Computed values

Compound  Symmetry  Case  Functional  Remark  Result  experimental value
Ag4Sn  I4/m  -  vdW-DF3-opt2  doubtful: it includes the strain energy of another functional's geometry  enthalpy of formation 0.0 eV atom⁻¹  -
In2PdZr(001) surface  Cmcm  3.5 Å film  HISS  -  calculated bandgap energy 0.0 eV  -
ScAuAg  -  (100) film, about 9 Å thick, with Cu for the outermost Ag  HSE06  -  work function Φ 3.8 eV  -
MoWGeSi3(010) surface  Cmcm  11.9 Å film  HISS  -  density of states within about 0.2 eV of the Fermi energy 0.159 states/eV per atom  -
RbBS3  P21/c  barium incorporated on the rubidium sublattice, 1 in 8  r2SCAN+rVV10  -  net magnetic moment of the simulation cell (spin only) 1 μ_B; largest on-site spin moment 0.268 μ_B  -
Ga2InP2Sb(010) surface  Cm  6.2 Å film  vdW-DF  -  ionization potential (IP) 5.1 eV  -
Ni2CuTeS5  Cm  -  rVV10  -  calculated bandgap energy 0.0 eV  -
Ga11CdSc4  Amm2  close pair  PBEsol  -  density of states within about 0.4 eV of the Fermi energy 0.344 states/eV per atom; pair association energy (negative favors association) -0.011 eV  -
Au5Cu  Amm2  (010) surface, 7.1 Å film  r²SCAN  -  mean nearest-neighbor separation 2.659 Å; film thickness measured between the outermost atomic centers 5.824 Å; shortest interatomic distance d_min 2.473 Å  -
HfTi3CN3  Pm-3m  tin incorporated on the hafnium sublattice, 1 in 4  r2SCAN+SOC  -  energy of substitution 6.6 eV  -
Zn2AgMg5  Fmmm  neutral vacant magnesium site (14-fold site), 32-atom cell  HSE06  -  density of states within about 0.4 eV of the Fermi energy 0.280 states/eV per atom  -
SnRuCe  C2/m  -  r²SCAN  -  lattice parameter along the a axis 11.83 Å; cell parameter along the b axis 4.827 Å; unit-cell parameter c 5.002 Å; theoretical density 8.707 g/cc; mean nearest-neighbor separation 2.412 Å; angle β between the conventional lattice vectors a and c 106.0 deg  a = 11.565, b = 4.753, c = 10.23 Å (monoclinic, doubled CeCoAl-type superstructure, single crystal, 297 K, single-crystal X-ray diffraction, on the paper's own axes)
ZnRu2Nb  Immm  -  LDA (VWN)  -  density of states within about 0.4 eV of the Fermi energy 0.818 states/eV per atom  -
HfIn2SiO7  Cm  -  rSCAN  doubtful  reciprocal of the direction-averaged inverse hole effective mass 2.589 m_e  -
InPtMg  I4mm  -  PBEsol  -  average volume per atom 18 A^3/atom  -
Y3ZrO  Pm-3m  neutral Y interstitial, 40-atom cell, from the pure elements  OFR2  doubtful: it includes the strain energy of another functional's geometry  formation energy 3.6 eV  -